Simulation summary

* TeI4 (I41/amd): B3LYP (remark: it relaxed far from the starting structure) computed minimum vertical gap between the valence and conduction bands 3.36 eV
* 2H-WSe2: r2SCAN crystal cohesive energy 4.95 eV/atom [expt.: cohesive energy = 5.13 eV per atom (heats of formation)]
* TiAu2 (I4/mmm): optB86b-vdW (remark: in its own antiferromagnetic order) magnetization M 0.0 Bohr magnetons per atom
* chalcopyrite CuInS2: revPBE lattice parameter a 5.627 Å, length of lattice vector c 11.337 Å [expt.: a = 5.528, c = 11.08 Å (chalcopyrite, 298 K)]
* CuAl2-type Mn2B: B3LYP formation enthalpy 0.1 eV/atom [expt.: formation enthalpy = -91.6 kJ/mol (tetragonal, 298 K)]
* beta-MnS: r2SCAN atomic volume 21 A^3/atom [expt.: volume = 21.95 Å³/atom (diffraction)]
* RbAuI3 (C2/m): B3LYP (remark: it relaxed far from the starting structure) computed band gap E_g 1.9 eV [expt.: band gap = 1.11 eV (distorted double perovskite, monoclinic, powder absorption spectroscopy)]
* Cs3Bi2Br9 perovskite: HSE06, corrected for spin-orbit coupling computed band gap E_g 2.4 eV [expt.: optical gap = 2.46 eV (layered vacancy-ordered perovskite, powder, UV-vis reflectance)]